Calculated properties

Zn3PI3 (#6) | DFT-r2SCAN | E_f: -0.7 eV atom⁻¹
Sb3GaSe3STe2 (Cm) | rVV10 | average distance between each Se atom and its closest neighbour: 2.538 Å | average distance between each S atom and its closest neighbour: 2.602 Å
VCrNi8 (#83) | DFT-r2SCAN | calculated VBM–CBM gap: 0.0 eV
KSnS3 (P-1) | WC | calculated VBM–CBM gap: 1.1 eV
Sr2ZnCuO4 (Amm2) | DFT-PBEsol | DOS within ~0.4 eV of EF: 0.449 states/eV per atom | spin polarization around the Fermi energy: -35.04 % | maximum phonon frequency at Γ (simulation cell): 597.4 1/cm | largest on-site spin moment: 0.492 μ_B | ΔH_mix relative to SrZnO2 (Cmcm) and SrCuO2 (Cmcm): 25.57 meV/atom
MnNiCu (#107) | DFT-r2SCAN | lowest ω_opt(Γ) (< 0 if imaginary): 214.2 1/cm
Ti3C (#63) | DFT-HSE06 | DOS within ~0.2 eV of EF: 0.581 states/eV per atom
BaCuGa (#129), cell parameters taken from BaPdGa | DFT-HSE06 | calculated VBM–CBM gap: 0.0 eV
PdAgO2 (C2/m) | DFT-r2SCAN | lattice constant a: 13.08 Å | b: 3.031 Å | c-axis lattice parameter: 6.172 Å | density: 7.503 g/cm^3 | mean nearest-neighbor separation: 2.029 Å | angle β between the conventional lattice vectors a and c: 117.0 degrees
Al3N2P (#157), cell parameters taken from Ga3N2P | DFT-HSE06 | calculated VBM–CBM gap: 2.0 eV
InGa2AlP4 (Amm2) | DFT-r2SCAN (remark: without LO-TO splitting) | top zone-centre optical mode: 416 1/cm
BaAl2Si2O8 (P-3) | DFT (LDA) | volume per atom: 14 Å³/atom; vs expt.: BaAl2Si2O8 (P21/c): volume 14.35 Å³/atom (diffraction)
MgHg3O4 (Pmmm) | MACE-MPA-0 (machine-learned potential) (remark: doubtful: it relaxed to a cell whose proportions differ from the given one's by over 8%) | VRH shear modulus G: 22.64 GPa | isotropic Young's modulus in the Voigt–Reuss–Hill (VRH) scheme: 61.83 GPa | Voigt-Reuss-Hill Poisson ratio ν_VRH: 0.366 | longitudinal acoustic velocity (polycrystalline average): 3.301 km s⁻¹ | transverse wave speed cT in a polycrystalline solid: 1.520 km s⁻¹ | Debye temperature from elastic constants: 208.5 K
In2Ga4As3Sb3 (P3m1) | PET-OMat-S+D3(BJ) (machine-learned potential) | E_f: -0.1 eV atom⁻¹
AgPO3 (C2/m) | optB88-vdW | hole effective mass mh* harmonically averaged over directions: 1.111 m₀
C3Si2 (#44) | DFT-r2SCAN | density: 3.213 g/cm^3 | mean nearest-neighbor separation: 1.765 Å | lattice constant a: 2.861 Å | b: 2.962 Å | c-axis lattice parameter: 22.49 Å | mean C-site bond distance (CN = 4): 1.772 Å
Sr3InO (#221), ε_biax = -2% in the (001) plane | HSE03 | calculated VBM–CBM gap: 0.0 eV
CaCu2SiS4 (#121), -0.8% uniaxial deformation along [100] | SevenNet-l3i5 (machine-learned potential) | lowest ω_opt(Γ) (< 0 if imaginary): 49.53 1/cm
B3N2P (#119), +4.5% strain along [100], no Poisson relaxation | DFT-PBEsol | strain-induced change in total energy: 26.27 meV/atom | stress along the uniaxial loading direction (positive for tension): 23.70 GPa
ZnS (#156), ε_biax = -1.5% in the (10-10) plane | DFT (LDA) | strain-induced change in total energy: 3.997 meV/atom | mean in-plane normal stress in the tension-positive convention: -2.307 GPa
SrRhAs (#194) | DFT-HSE06 | E_f: -0.9 eV atom⁻¹
ScCu5S (#123) | DFT-r2SCAN | E_f: 0.0 eV atom⁻¹
LiYTe2 (P-3m1) | DFT-PBEsol | C13: 14.51 GPa | C33: 63.01 GPa | C44: 24.06 GPa | Voigt-Reuss-Hill Poisson ratio ν_VRH: 0.213 | longitudinal acoustic velocity (polycrystalline average): 3.566 km s⁻¹ | transverse wave speed cT in a polycrystalline solid: 2.153 km s⁻¹
Ag2CdGeS2Te2 (#42) | DFT-r2SCAN (remark: without LO-TO splitting) | top zone-centre optical mode: 322 1/cm